Simulation summary

Compound & Space group & System & Method & Remark & Result & lab value \\
\hline
Fe₅₃Mn & #155 & - & r²SCAN & - & cell volume per atom 12.3 Å3/atom & - \\
Ag₂GePbS₄(1 1 0) surface & #40 & - & r²SCAN & - & surface energy σ 0.34 J/m^2 & - \\
GePd₂ & #139 & - & r²SCAN & - & bulk modulus B 153 GPa & - \\
GdInO₃ & #185 & - & r2SCAN+rVV10 & the magnetic order is undecided & maximum on-site magnetic moment 6.87 μ_B; Js 0.38 T; E(lowest non-FM order) − E(FM) -3 meV per magnetic atom & - \\
SbSe₂ & #12 & - & DD-r2SCANH with spin-orbit coupling & - & theoretical electronic band gap 1.11 eV & - \\
BN₂Na₃ & #14 & - & r²SCAN & - & crystal density 2.21 g cm⁻³; energy relative to competing phases -167 meV atom⁻¹; cohesive energy 3.82 eV per atom & density 2.1 g/cm³ (monoclinic) \\
B2 IrSc & - & - & r²SCAN & - & cell volume per atom 16.6 Å3/atom & volume 16.48 Å³/atom (diffraction) \\
pyrochlore Bi₂O₇Sn₂ & #227 & - & r2SCAN+rVV10 & - & crystal density 8.57 g cm⁻³; energy relative to competing phases 17 meV atom⁻¹; cohesive energy 4.60 eV per atom & - \\
Al₂CaSi₂ & #164 & - & r²SCAN & - & cell volume per atom 21.0 Å3/atom & volume 21.11 Å³/atom (diffraction) \\
RhGa3 & P42/mnm & (001) surface & r²SCAN & - & surface energy σ 1.01 J/m^2 & - \\
K₂SnTe₃ & #2 & - & HSE & - & cell volume per atom 42.2 Å3/atom & K2SnTe3 (Cmce): volume 36.01 Å³/atom (170 K, diffraction) \\
ordered NiGe₀.₁₂₅Si₀.₈₇₅(1 1̄ 1) surface & #2 & - & the study of adsorption in HSE06 (starting from r2SCAN's structures) & - & adsorption energy E_ads of H at the HSE06 level -0.61 eV; adsorption energy E_ads of S at the HSE06 level -1.453 eV; E_ads(H) − E_ads(S) (HSE06) 0.84 eV & - \\
Y3Ge4 & Cmcm & (010) surface & the study of adsorption in BEEF-vdW (on RPBE's structures) & - & Bayesian error estimate σ for the adsorption energy of oxygen (BEEF-vdW) 0.43 eV & - \\
Pb2HfTiO6 & I4mm & - & r2SCAN+U & - & crystal density 9.15 g cm⁻³; energy relative to competing phases 24 meV atom⁻¹ & - \\
YNi6Si4 & P-6m2 & (20-21) surface & RPBE & on the Si side of (20−21), next to Ni, Si and Y & RPBE energy barrier for N₂ dissociation from the molecularly adsorbed state 2.03 eV; activation barrier Ea for dissociating gaseous N₂ on the surface, calculated with the RPBE functional 1.84 eV; RPBE energy of N₂ fragments coadsorbed on neighboring sites 1.01 eV; RPBE energy of the N₂ dissociation transition state relative to the gas-phase molecule and clean surface 1.838 eV & - \\
Ag₈CoHg₈Sb₇Se₁₆ & #1 & - & r2SCAN+rVV10 & - & cell volume per atom 24.8 Å3/atom & - \\
CdHg₂S₃(1 0 1) surface & #9 & - & r2SCAN+rVV10 & - & surface energy σ 0.44 J/m^2 & - \\
Bi2MgS4 & R-3m & - & HSE06+D3 & - & cell volume per atom 22.6 Å3/atom & - \\
VPt & P4/mmm & (100) surface & r²SCAN & - & work function Φ 4.39 eV & - \\
CuHfNaSe₃ & #62 & - & r2SCAN+rVV10 & - & shear modulus of elasticity 21 GPa; elastic modulus 54 GPa & - \\
Ge₂InPr₂(2 1 0) surface & #127 & - & r²SCAN & - & work function Φ 3.76 eV & - \\
Ca₈N₅ & #148 & NM calculation & r²SCAN & - & cell volume per atom 19.3 Å3/atom & - \\
Ni₆Pb₅Y₃ & #71 & - & r²SCAN & - & crystal density 10.12 g cm⁻³; energy relative to competing phases 81 meV atom⁻¹; cohesive energy 4.15 eV per atom; total density of states (TDOS) at EF 0.61 per eV per atom & - \\
Mg3AlMo4N8 & P63/mmc & - & r²SCAN & - & crystal density 6.49 g cm⁻³; energy relative to competing phases 89 meV atom⁻¹; cohesive energy 5.33 eV per atom; total density of states (TDOS) at EF 0.24 per eV per atom & - \\